Simulation summary

Formula & Symmetry & Case & observed & Theory & Remark & Result \\
\hline
MgB$_2$Se$_3$S & Cm & - & - & B3LYP+SOC & - & theoretical band gap 2.78 eV \\
Zn2Ge & Fm-3m & - & - & PET-MAD-S 1.6 (machine-learned potential) & - & minimum optical phonon frequency ω$_{min}$ at the Γ point (imaginary modes negative) 135.3 cm-1 \\
AgAsO$_2$ & P2$_1$/m & - & - & PBEsol & - & highest zone-center phonon frequency of the computed cell 667.6 cm-1 \\
Ni2Cd3 & P-3m1 & on the lattice of Pd2Cd3 & - & MS-B86bl & - & theoretical band gap 0.00 eV \\
monoclinic hafnium dioxide & P2$_1$/c & - & volume 11.53 Å³/atom (diffraction) & vdW-DF3-opt2 & - & average volume per atom 11.5 A^3/atom \\
LaIrAu & P$\bar{6}$m2 & - & - & HSE06 & - & electronic density of states near the Fermi level (within about 0.2 eV) 0.732 states/eV per atom; ⟨v$_F$⟩ 3.509 10⁵ m/s \\
Cs2Pt & Fm-3m & - & - & LDA & - & formation energy -0.01 eV/atom \\
TaVN & P-3m1 & - & - & rVV10 & - & formation energy -0.81 eV/atom \\
Cd$_2$Mg$_2$SeTe$_3$ & R3m & - & - & PBEsol & - & Debye temperature Θ$_D$ from the average sound velocity 173.4 K \\
Ge$_7$Si & Cm & shear strain of +6.75% between the [100] and [010] directions & - & PBEsol & - & minimum optical phonon frequency ω$_{min}$ at the Γ point (imaginary modes negative) 57.81 cm-1 \\
Cr$_6$O & P$\bar{3}$1m & - & - & r²SCAN-L & - & average volume per atom 10.8 A^3/atom \\
In$_2$Sb$_2$S$_3$Se$_3$ & R3m & - & - & HSE06+D3(BJ) & - & theoretical E$_g$^dir 1.349 eV \\
HfCu$_3$S$_4$ & P$\bar{4}$3m & at the lattice parameters of HfAg$_3$S$_4$ & - & r2SCAN & - & theoretical band gap 0.00 eV \\
Ge3Si & P3m1 & - & - & PET-OMAD-S (machine-learned potential) & - & lattice thermal conductivity (κ$_{xx}$ + κ$_{yy}$ + κ$_{zz}$)/3 at room temperature 26.45 W/m-K; basal-plane (⊥ c) lattice thermal conductivity at room temperature 29.49 W/m-K; c-axis lattice thermal conductivity at room temperature 20.36 W/m-K; κ$_l$,avg (300 K, no isotope scattering) 28.77 W/m-K \\
BiSI & C2/m & - & BiSI (Pnma): highest zone-centre phonon 284 cm⁻¹ (film, Raman) & PET-OMAD-S+D3(BJ) (machine-learned potential) & without LO-TO splitting & highest phonon wavenumber at q = 0 (without LO–TO splitting) 272 cm-1 \\
RbLuIn2I6 & R3 & - & - & MACE-MPA-0 (machine-learned potential) & - & incompressibility 8 GPa \\